Computed values

Within PET-OMat-S (machine-learned potential), VMnGa (space group I4mm, no. 107) (-1.5% [001] uniaxial strain) (remark: without LO-TO splitting) is found to have an ω_max(Γ) of 314 cm-1. Within MACE-MPA-0 (machine-learned potential), Co3Al (space group Fm-3m, no. 225) (remark: without LO-TO splitting) is found to have an ω_max(Γ) of 313 cm-1. CdAs2 (space group Pna21) was studied in DFT-PBEsol (remark: without LO-TO splitting), where its ω_max(Γ) equals 259 cm-1. Within DFT-r2SCAN, ordered Mg0.25Cd0.75Se0.5Te0.5 (space group Amm2, no. 38) (remark: without LO-TO splitting) is found to have an ω_max(Γ) of 263 cm-1. Within r²SCAN+D3(BJ), FeV2S6 (space group C2/m) (remark: without LO-TO splitting) is found to have an ω_max(Γ) of 482 cm-1. Within DFT-PBEsol, Ga8P4As3Sb (space group P3m1) (remark: without LO-TO splitting) is found to have an ω_max(Γ) of 369 cm-1. Cs2HgSe (space group Fm-3m) was studied in DFT-PBEsol (remark: without LO-TO splitting), where its ω_max(Γ) equals 80 cm-1. In3Ni2 (space group Immm, no. 71) was studied in DFT-r2SCAN (remark: without LO-TO splitting), where its ω_max(Γ) equals 227 cm-1. Within MACE-MPA-0 (machine-learned potential), PdNi3Si2 (space group P4mm, no. 99) (remark: without LO-TO splitting) is found to have an ω_max(Γ) of 435 cm-1. YFCl2 (space group P63/mmc, no. 194) was studied in rVV10 (remark: without LO-TO splitting), where its ω_max(Γ) equals 385 cm-1. beta-MoB (space group Cmcm) was studied in MACE-MPA-0 (machine-learned potential) (remark: without LO-TO splitting), where its ω_max(Γ) equals 675 cm-1. K2CdZrO4 (space group I-4, no. 82) was studied in DFT (LDA) (remark: without LO-TO splitting), where its ω_max(Γ) equals 724 cm-1. Within DFT-r2SCAN, Sr3Ca3GeO8 (space group C2/m, no. 12) (+1.5% biaxial strain parallel to (001)) (remark: without LO-TO splitting) is found to have an ω_max(Γ) of 531 cm-1. YNbO4 (space group I41/amd) was studied in r²SCAN+D3(BJ)-ATM (remark: without LO-TO splitting), where its ω_max(Γ) equals 912 cm-1. Measurements on YNbO4 (M fergusonite (monoclinic), C2/c) find a highest zone-centre phonon of 815 cm⁻¹ (powder, Raman-active modes only, Raman spectroscopy). Pb2Sn2SeTe3 (space group R3m) (+0.5% biaxial strain in the (0001) plane) was studied in MACE-MPA-0 (machine-learned potential) (remark: without LO-TO splitting), where its ω_max(Γ) equals 149 cm-1. Within DFT-PBEsol, CaCd2Ag2 (space group I4/mmm, no. 139) (remark: without LO-TO splitting) is found to have an ω_max(Γ) of 167 cm-1. PbSi7C8 (space group P-4m2) was studied in GFN1-xTB (tight binding) (remark: without LO-TO splitting), where its ω_max(Γ) equals 757 cm-1. Zr3Se4Te2 (space group P3m1) was studied in rVV10 (remark: without LO-TO splitting), where its ω_max(Γ) equals 236 cm-1. Within DFT-PBEsol, SnHfO4 (space group Pmmm, no. 47) (remark: without LO-TO splitting) is found to have an ω_max(Γ) of 780 cm-1. In3Al2P2Sb3 (space group R3m) (+3% biaxial strain in the (0001) plane) was studied in DFT-r2SCAN (remark: without LO-TO splitting), where its ω_max(Γ) equals 415 cm-1. ordered YAl0.5In0.5I4 (space group P-1, no. 2) was studied in DFT (LDA) (remark: without LO-TO splitting), where its ω_max(Γ) equals 191 cm-1. 3R-MoS2 ([1-100]–[0001] shear strain: +3.6%) was studied in rVV10 (remark: without LO-TO splitting), where its ω_max(Γ) equals 441 cm-1. When unstrained MoS2 (P63/mmc) is measured, the highest zone-centre phonon is 470 cm⁻¹ (300 K, infrared reflectivity). ordered W0.5Mo0.5Pt (space group P4/mmm, no. 123) was studied in PET-OMAD-S (machine-learned potential) (remark: without LO-TO splitting), where its ω_max(Γ) equals 194 cm-1. Within PET-OMat-S (machine-learned potential), BaHfS3 (space group Cmmm) (remark: without LO-TO splitting) is found to have an ω_max(Γ) of 376 cm-1. SrLaCo (space group Cmcm, no. 63) was studied in MACE-MPA-0 (machine-learned potential) (remark: without LO-TO splitting), where its ω_max(Γ) equals 207 cm-1. Within DFT-PBEsol, Ta2W2Mo (space group I4mm, no. 107) (+1% [100] uniaxial strain) (remark: without LO-TO splitting) is found to have an ω_max(Γ) of 246 cm-1. PtNi (space group R-3m) (-0.5% biaxial strain in the (11-20) plane) was studied in DFT-r2SCAN (remark: without LO-TO splitting), where its ω_max(Γ) equals 238 cm-1. CdSn2As2 (space group R-3m, no. 166) was studied in rVV10 (remark: without LO-TO splitting), where its ω_max(Γ) equals 165 cm-1. Within SevenNet-l3i5 (machine-learned potential), La3GaO (space group Pm-3m, no. 221) (remark: without LO-TO splitting) is found to have an ω_max(Γ) of 283 cm-1. ScAu2Ga4 (space group R-3m, no. 166) was studied in SevenNet-0 (machine-learned potential) (remark: doubtful: it relaxed to a cell whose proportions differ from the given one's by over 8%; without LO-TO splitting), where its ω_max(Γ) equals 173 cm-1. L12 TiPd3 (space group Pm-3m, no. 221) (+3% [111] uniaxial strain) was studied in DFT-r2SCAN (remark: without LO-TO splitting), where its ω_max(Γ) equals 224 cm-1. Within WC, pyrite-type MgO2 (+3% [001] uniaxial strain) (remark: without LO-TO splitting) is found to have an ω_max(Γ) of 883 cm-1.